DFT results

Rh2Sn3Pb in Fmm2 by PET-OMat-S (machine-learned potential) -> V/N 20.9 Å³/atom
IrNiCu in I4mm, No. 107, under 2.5 GPa pressure by DFT (PBEsol) -> V/N 11.9 Å³/atom
In2P2S2Te5Se in P1, +0.5% uniaxial strain along [010] by PET-OMAD-S (machine-learned potential) -> V/N 30.0 Å³/atom
CaPtZn2 in P4/mmm by BLYP -> V/N 19.5 Å³/atom
Sr6SnPbNF in F-43m, No. 216 by revTPSS -> V/N 28.6 Å³/atom
Nb2Co in I4/mcm, No. 140, -1.5% (110) biaxial strain by PET-OMAD-S (machine-learned potential) -> V/N 14.9 Å³/atom
CsKNaSb in P-3m1, No. 164 by DFT (r2SCAN) -> V/N 41.8 Å³/atom
Sr2In2O5 in P4/mmm, No. 123 by DFT (r2SCAN) -> V/N 15.2 Å³/atom; vs experiment: Sr2In2O5 (Ima2): volume 15.46 Å³/atom (diffraction)